r2SCAN gives Mg$_2$CdN$_2$ (No. 12) a volume of 15 Å³ per atom. PBEsol+D3(BJ) predicts that BaAg$_2$Si$_2$ (No. 139) has a formation energy of -0.3 eV per atom. HSE06 gives Sr$_2$ZnO$_2$Cl$_2$ (No. 12) a calculated band gap of 5.4 eV. When Sr2ZnO2Cl2 (I4/mmm) is measured, the band gap is 3.66 eV (powder, 295 K, diffuse reflectance). HSE06 predicts that Ag$_2$CdSiSe$_4$ (No. 31) has a density of 5.382 g/cm³, a mean distance to the nearest neighbour of 2.417 Å, a lattice constant a of 8.111 Å, a lattice constant b of 7.383 Å, a lattice constant c of 6.927 Å and a mean distance from Se to its nearest neighbour of 2.287 Å. DD-RSH-CAM+SOC gives Mg$_4$SeTe$_3$ (No. 121) (+1.6% biaxial strain in (001), no Poisson relaxation) a calculated smallest direct gap of 3.303 eV. DD-r2SCANH predicts that BaSrAuP (No. 216) has a calculated smallest direct gap of 1.362 eV. HSE06 gives Mg$_2$HgZn$_2$Se$_5$ (No. 160) (uniaxial strain ∥ [11-20]: +2%) a calculated band gap of 1.4 eV. PBEsol predicts that K$_2$ScBO$_4$ (No. 82) has an electron effective mass of 0.49 electron masses. PBEsol predicts that Cu$_3$Sc$_3$SiSe$_8$ (No. 81) (remark: doubtful) has a hole mass (harmonic mean over directions) of 2.324 m_e. HSE06+D3 gives Cl$_3$F (No. 36) a lattice constant a of 7.125 Å, a lattice constant b of 8.473 Å, a lattice constant c of 7.585 Å, a density of 1.818 g/cm³ and a mean distance to the nearest neighbour of 1.808 Å. PBEsol+DMFT predicts that ZnNi (No. 166) has a largest lasting moment of a d shell in the paramagnet of 0.130 μB, a largest instantaneous moment of a d shell of 0.944 μB and a mass enhancement of the quasiparticles of 1.493. HISS predicts that PZT 50/50 (No. 8) has a volume of 14 Å³ per atom.